When the Pt-Ni-Ru compound Pt12Ni2Ru (I4/m, No. 87) is calculated with DFT-PBEsol, the crystal density is 19.73 g/cc, the mean nearest-neighbour (NN) spacing is 2.704 Å, the unit cell dimension a is 6.103 Å, the c-axis length is 11.57 Å and the mean bond length between the Ru site and its 12 nearest neighbours is 2.725 Å.

We ran DFT-PBEsol on the Ta-V-Co compound Ta5VCo10 (Immm, No. 71) (under biaxial strain of +3% in the (001) plane) and found that its mean atomic volume is 13 Å^3/atom.

When Pd3Se (Cmcm) is calculated with MACE-MPA-0 (machine-learned potential), the heat of formation is -0.1 eV atom⁻¹.

In experiments on C8H20Cu2I2N4S4 (P-1), a = 7.429, b = 8.076, c = 9.614 Å (single crystal, 296 K, single-crystal X-ray diffraction, on the paper's own axes). We ran HSE06+D3 on C8H20Cu2I2N4S4 (P-1) (at 2 GPa) and found that its unit cell dimension a is 7.160 Å, its unit-cell parameter b is 7.626 Å, its c-axis length is 8.992 Å, its crystal density is 2.558 g/cc, its mean nearest-neighbour (NN) spacing is 1.278 Å and its shortest center-to-vertex distance in the Cu coordination polyhedron is 2.279 Å.